Crystal, Symmetry, measured, Functional, Isotropic shear modulus [GPa], Polycrystalline Young's modulus E [GPa], Isotropic Poisson's ratio, C11 [GPa], C12 [GPa], C13 [GPa]
baryte (barium sulfate), -, "shear modulus 22.8 GPa (295 K, Voigt-Reuss-Hill average of measured elastic constants), Young's modulus 57.8 GPa (barite, polycrystal, natural massive barite), Poisson's ratio 0.31 (barite, isotropic polycrystal average)", B3LYP, 11.0, 30.7, 0.399, 83.3, 41.2, 34.4
Fe3Si, Fm-3m, "shear modulus 88 GPa (experimental value quoted from Rausch and Kayser), Young's modulus 228 GPa (experimental value quoted from Rausch and Kayser), C11 232 GPa (single crystal, 293 K, ultrasonic), C12 156 GPa (single crystal, 293 K, ultrasonic)", revPBE, 89.4, 235, 0.313, 270, 178, 178
matlockite-type lead fluorobromide, -, -, r2SCANh, 17.5, 45.7, 0.304, 79.0, 39.4, 32.4
NaMgF3, Pnma, "shear modulus 46.7 GPa (orthorhombic perovskite, single crystal, 298 K, isotropic average)", revPBE, 38.1, 94.3, 0.237, 114, 34.7, 37.2
neodymium hexaboride, Pm-3m, "C11 469 GPa (single crystal, 200 K, ultrasonic), C12 73 GPa (single crystal, 200 K, ultrasonic)", optB88-vdW, 109, 271, 0.243, 461, 33.2, 33.2
D024 TiNi3, -, -, HSE06 hybrid DFT, 108, 277, 0.283, 372, 142, 126
layered LCO, R-3m, "shear modulus 80 GPa (pulse-echo ultrasound), Young's modulus 198 GPa (pulse-echo ultrasound), Poisson's ratio 0.24 (pulse-echo ultrasound)", r2SCAN+rVV10, 106, 263, 0.240, 407, 111, 72.2
wurtzite ZnO, P63mc, "shear modulus 46 GPa (wurtzite, single crystal, average computed from measured stiffnesses), Young's modulus 116 GPa (ceramic, 298 K, 1.8% porosity), Poisson's ratio 0.34, C11 209.7 GPa (zincite, single crystal, 298 K), C12 119.7 GPa (wurtzite), C13 105.1 GPa (single crystal)", HSEsol, 46.6, 127, 0.366, 225, 134, 118
rock-salt NaCl, Fm-3m, "shear modulus 14.6 GPa, Young's modulus 40 GPa (polycrystal, hot forged), Poisson's ratio 0.25 (298 K), C11 48.7 GPa (halite, single crystal), C12 12.9 GPa (295 K)", MS2, 17.9, 44.4, 0.244, 60.9, 12.9, 12.9
hafnium tin carbide MAX phase, -, Young's modulus 237 GPa, r2SCAN+rVV10, 96.3, 238, 0.238, 265, 67.5, 109
brucite magnesium hydroxide, -, "shear modulus 33.4 GPa (Brillouin elastic constants), C11 156.7 GPa (brucite, trigonal, single crystal, 300 K, Brillouin scattering), C12 44.4 GPa (brucite (CdI2-type, trigonal), single crystal, 300 K, Brillouin spectroscopy), C13 12 GPa (brucite, trigonal, single crystal, 300 K, Brillouin scattering)", r2SCAN meta-GGA, 41.6, 99.4, 0.194, 171, 48.4, 13.2
chalcopyrite cadmium germanium arsenide, -, "shear modulus 29.5 GPa, Young's modulus 76.2 GPa, Poisson's ratio 0.315, C11 94.5 GPa (chalcopyrite, single crystal, 290 K, ultrasonic wave velocity), C12 60.5 GPa (single crystal), C13 59.6 GPa (single crystal)", BEEF-vdW, 25.7, 65.6, 0.275, 74.4, 36.1, 37.9
EuF2, Fm-3m, "shear modulus 30.79 GPa (fluorite, single crystal, 300 K, Hill average of single-crystal constants, ultrasonic pulse), Poisson's ratio 0.294 (fluorite, 300 K, Hill average, ultrasonic pulse), C11 121.6 GPa (fluorite, single crystal, 77 K, ultrasonic), C12 43.4 GPa (fluorite, single crystal, 300 K, ultrasonic)", PBE0, 32.4, 84.2, 0.300, 119, 45.5, 45.5
Be3Mn4Si3O12S, P-43n, -, AM05, 44.1, 117, 0.329, 160, 91.1, 91.1
perovskite strontium germanate, -, -, r2SCAN0, 148, 362, 0.219, 366, 139, 139
AlB2-type scandium diboride, -, Young's modulus 480 GPa (experiment quoted from Levchenko et al.), DFT (PBE), 195, 437, 0.120, 497, 49.2, 67.4